Calculated properties

Formula	Space group	Case	Functional	Remark	Result	expt.
rhombohedral ZnGa2SnO6	R3	-	SCAN	-	calculated bandgap energy 2.45 eV	-
CsRbLi2Cd2Te4	C222	-	PBEsol	-	cell length a 6.457 Å; unit-cell edge length b 15.31 Å; cell length c 6.454 Å; calculated density 5.036 g cm⁻³; nearest-neighbor distance averaged over all atoms 3.044 Å	-
monoclinic Au2Te2Se	C2/m	-	HSE06	doubtful: it includes the strain energy of another functional's geometry	formation enthalpy 0.06 eV/atom	-
orthorhombic V2MoS8	Cmm2	at p = 1.5 GPa	HSE06+D3(BJ)	-	electronic density of states near the Fermi level (within about 0.4 eV) 0.207 states/eV per atom	-
orthorhombic CsRbAuBr4	Pmmm	-	r2SCAN	-	formation enthalpy -1.36 eV/atom	-
monoclinic PbSnZn2Te4	C2/m	-	HSE06	-	calculated bandgap energy 0.00 eV	-
VClBr3	Pmn21	at 0.5 GPa	r²SCAN+D3(BJ)	-	cell length a 7.547 Å; unit-cell edge length b 6.474 Å; cell length c 6.253 Å; calculated density 3.545 g cm⁻³; nearest-neighbor distance averaged over all atoms 2.221 Å; shortest Cl nearest-neighbour distance 2.136 Å	-
tetragonal CuGa4AlTe8	P-42m	under uniaxial strain of +3% in the [001] direction	PBEsol	doubtful: the gap is so narrow that the bands may be crossed or inverted	calculated bandgap energy 0.13 eV	-
ScAg2Zn	Fm-3m	-	mBEEF	-	V/N 17.5 Å3/atom	-
CuCl2	-	2D form, uniaxial strain of -2.4% in the sheet plane, transverse to the shortest primitive vector	r2SCAN	doubtful: the run may have ended in a false, metastable or unconverged electronic or spin state	electronic density of states near the Fermi level (within about 0.2 eV) 1.125 states/eV per atom	-
rhombohedral BSiPN4	R3	-	HSE06+BSE	-	binding energy of the first direct exciton 1.016 eV; lowest bright exciton energy 5.096 eV; refractive index n at 589 nm with electron-hole interaction 1.986	-
orthorhombic LiMgFeO3	Imm2	under uniaxial strain of -1.5% in the [001] direction	r2SCAN	doubtful	hole effective mass (harmonic mean over directions) 1.465 m_e	-
rhombohedral H4PbPCl3	R3	-	PBEsol	doubtful	mean high-frequency relative permittivity 4.359; orientationally averaged refractive index in the long-wavelength limit 2.088	-
cubic Fe2MnPd	Fm-3m	-	WC	-	total magnetic moment per atom 2.36 Bohr magnetons per atom	-
tetragonal OsO4	I-42m	at p = 1 GPa	HSE06+D3	-	V/N 16.1 Å3/atom	OsO4 (C2) at ambient pressure: volume = 16.43 Å³/atom (diffraction)
CaLaMg4Cu4	P-1	-	PBEsol	-	calculated density 4.200 g cm⁻³; nearest-neighbor distance averaged over all atoms 2.657 Å; cell length a 5.509 Å; unit-cell edge length b 6.594 Å; cell length c 6.600 Å; La-site bond length averaged over the 6 nearest neighbours 3.015 Å	-
trigonal W5Se6Te4	P-3m1	-	r²SCAN+rVV10	-	electronic density of states near the Fermi level (within about 0.4 eV) 0.382 states/eV per atom	-
ilmenite NiTiO3	R-3	-	PBEsol	not the ground state	V/N 9.8 Å3/atom	volume = 10.11 Å³/atom (diffraction)
Cd4HgS2Te3	Cm	-	WC	doubtful: the gap is so narrow that the bands may be inverted	CBM effective mass 0.04 m_e	-
monoclinic Ta4MoRuC2N4	Cm	+1.5% (001) biaxial strain, out-of-plane dimension fixed	AM05	-	calculated bandgap energy 0.00 eV	-
triclinic C30H12S4	P-1	-	LDA	doubtful	CBM effective mass 2.06 m_e	-
hexagonal Hf3Rh2CoAl3	P-62m	-	SevenNet-0 (machine-learned potential)	doubtful: it relaxed to a cell whose proportions differ from the given one's by over 8%	lowest ω_opt(Γ) (< 0 if imaginary) 61.00 cm^-1	-
Zr3NbMg2C2	P3m1	-	r2SCAN	-	formation enthalpy -0.50 eV/atom	-
orthorhombic GaScB6N8	Pmm2	at p = 1 GPa	r²SCAN+rVV10	-	calculated lowest direct bandgap 0.288 eV	-